1. I2Pb, free-standing 2D crystal, +2% in-plane biaxial strain: CHGNet 0.3.0 (machine-learned potential) frequency of the lowest Γ-point optical mode (negative values denote imaginary frequencies) 21.97 1/cm
2. lithium formate monohydrate (LiCH3O3): r2SCAN+D3(BJ) lattice parameter a 9.895 Å, b-axis length 6.235 Å, cell length c 4.779 Å, ρ 1.576 g/cm³, average nearest-neighbor distance ⟨d_NN⟩ 1.197 Å [experimental value: a = 9.986, b = 6.488, c = 4.852 Å (single crystal, 290 K, single-crystal X-ray diffraction, on the paper's own axes)]
3. InN3ScY (space group P3m1): vdW-DF2 atomic volume 14 Å^3/atom
4. Al2O2Se (space group I4/mmm): DFT (LDA) (remark: doubtful: the cell is unstable against strain in DFT) elastic stiffness constant C11 248.3 GPa, elastic stiffness constant C12 165.8 GPa, elastic stiffness constant C13 40.62 GPa, elastic stiffness constant C33 200.0 GPa, elastic stiffness constant C44 -33.20 GPa
5. KMgSb (space group P63mc): r2SCAN+rVV10 computed direct band gap 0.939 eV
6. ordered In1.5Ga0.5O3 (space group R3), (0001) in-plane biaxial strain of +3%: PBE0@PBE computed energy gap 2.9 eV
7. MgSn2CdS4 (space group Cmmm), at 6 GPa: PW91 average DOS within approximately ±0.2 eV of the Fermi level 0.157 states/eV per atom
8. ordered Sc0.5In0.25Ga0.25N (space group P3m1), P3m1 ordered phase, 30% dissimilar pairs: PET-OMat-S (machine-learned potential) formation energy -0.9 eV/atom
9. ordered MnNi2In0.5Ga0.5 (space group R-3m), -1.2% [1-100] uniaxial strain: DFT-PBEsol atomic volume 12 Å^3/atom
10. HfS8Sn3 (space group P-4m2), at 4.5 gigapascals: r2SCAN+D3(BJ) computed energy gap 0.0 eV
11. Al2BiO6Sc (space group R3), -0.8% [0001] uniaxial strain: mBJ electron effective mass m* 0.71 m0
12. Pb2HfSnO6 (space group P4/mmm): DFT-PBEsol atomic volume 14 Å^3/atom
13. B2C2Cd3Pb3 (space group P-6m2), lattice fixed to that of Cd3B2Sn3C2: DFT-PBE average DOS within approximately ±0.2 eV of the Fermi level 0.376 states/eV per atom
14. ordered NbMoS0.5Se3.5 (space group P3m1), ε = +1.6% along [1-100], all other strain components zero: PBE+D3(BJ) E_strained − E_unstrained 2.416 meV per atom, uniaxial stress (+ tensile, − compressive) 2.581 GPa
15. MoSi8TiZr2 (space group P2), +2% [100] uniaxial strain: DFT-PBEsol average DOS within approximately ±0.4 eV of the Fermi level 0.342 states/eV per atom
16. BaCsNiO3 (space group Cmce): PBE+U lattice parameter a 5.922 Å, b-axis length 12.02 Å, cell length c 12.98 Å
17. CsLaNb2O7 (space group P4/mmm), ε = +2% along [100], all other strain components zero: RPBE computed energy gap 1.5 eV
18. Cd3Pt3Sn2 (space group Pm): MACE-MPA-0 (machine-learned potential) (remark: doubtful: it relaxed to a cell whose proportions differ from the given one's by over 8%; without LO-TO splitting) ω_max(Γ) 170 1/cm
19. InMo3 (space group Fm-3m): PET-MAD-S 1.6 (machine-learned potential) Voigt–Reuss–Hill shear modulus 34.88 GPa, Hill Young's modulus E_H 99.03 GPa, elastic stiffness constant C11 217.6 GPa, elastic stiffness constant C12 198.3 GPa, elastic stiffness constant C44 76.01 GPa, VRH Poisson's ratio 0.419
20. Te (space group Pm-3m): MS2 average DOS within approximately ±0.2 eV of the Fermi level 0.558 states/eV per atom
21. Ta3VS8 (space group P3m1): PBE+D3(BJ) formation energy -1.1 eV/atom
22. CuLi (space group Pm-3m): DFT-PBE atomic volume 13 Å^3/atom
23. L12 FeNi3, +0.5% [001] uniaxial strain: optB88-vdW atomic volume 11 Å^3/atom [experimental value: unstrained FeNi3 (Pm-3m): volume = 11.14 Å³/atom (diffraction)]
24. ordered Sn0.5Ge0.125Si0.375 (space group R3m): DFT-PBEsol lattice parameter a 4.224 Å, cell length c 42.23 Å, ρ 4.823 g/cm³, average nearest-neighbor distance ⟨d_NN⟩ 2.555 Å, d_min(Ge–first shell) 2.525 Å, d_max from Ge to its first coordination shell 2.647 Å